DFT results

Al5In2Sb6As in No. 160, -3% biaxial strain in the (0001) plane by DFT-HSE06 → lattice parameter a 4.257 angstrom, lattice parameter c 76.71 angstrom, density 4.841 g/cm³, mean distance to the closest neighbouring atom 2.631 angstrom, shortest As–X distance (X in the first shell) 2.558 angstrom, d_max from As to its first coordination shell 2.640 angstrom
FeNa2Br4 in No. 65, spins parallel by DFT-PBEsol → lattice parameter a 8.590 angstrom, unit cell dimension b 11.62 angstrom, lattice parameter c 3.870 angstrom, density 3.623 g/cm³, mean distance to the closest neighbouring atom 2.699 angstrom
Ta3V3N10 in Amm2, -0.5% biaxial strain in the (001) plane by DFT-r2SCAN → lattice parameter a 9.914 angstrom, unit cell dimension b 3.816 angstrom, lattice parameter c 9.906 angstrom, density 7.406 g/cm³, mean distance to the closest neighbouring atom 1.905 angstrom, shortest Ta–X distance (X in the first shell) 1.985 angstrom
PbPtSr in No. 198 by DFT-r2SCAN → lattice parameter a 7.120 angstrom, density 9.016 g/cm³, mean distance to the closest neighbouring atom 2.850 angstrom, shortest Pt–X distance (X in the first shell) 2.694 angstrom, d_max from Pt to its first coordination shell 2.694 angstrom
wurtzite-derived Zn2PN3, -2.4% uniaxial strain along [100] by DFT-HSE06 → lattice parameter a 9.137 angstrom, unit cell dimension b 5.506 angstrom, lattice parameter c 4.942 angstrom, density 5.444 g/cm³, mean distance to the closest neighbouring atom 1.745 angstrom, shortest P–X distance (X in the first shell) 1.601 angstrom [measured: Zn2PN3 (Cmc21): a = 9.418, b = 5.44, c = 4.948 Å (powder X-ray diffraction, on the paper's own axes)]
In2Ga3P4Sb in Cm, +2.4% uniaxial strain along [010] by DFT-r2SCAN → lattice parameter a 13.37 angstrom, unit cell dimension b 4.174 angstrom, lattice parameter c 9.937 angstrom, density 4.706 g/cm³, mean distance to the closest neighbouring atom 2.430 angstrom, shortest P–X distance (X in the first shell) 2.367 angstrom
AlAsO4 in C2221, -3% biaxial strain in the (001) plane by DFT-HSE06 → lattice parameter a 7.088 angstrom, unit cell dimension b 7.095 angstrom, lattice parameter c 7.273 angstrom, density 3.013 g/cm³, mean distance to the closest neighbouring atom 1.687 angstrom, shortest O–X distance (X in the first shell) 1.675 angstrom [measured: unstrained AlAsO4 (P3121): density = 3.25 g/cm³]
AgCo2S4 in No. 227, at 5 GPa by DFT-r2SCAN → lattice parameter a 9.569 angstrom, density 5.366 g/cm³, mean distance to the closest neighbouring atom 2.253 angstrom, shortest S–X distance (X in the first shell) 2.234 angstrom, d_max from S to its first coordination shell 2.368 angstrom, change in cell volume -3.965 %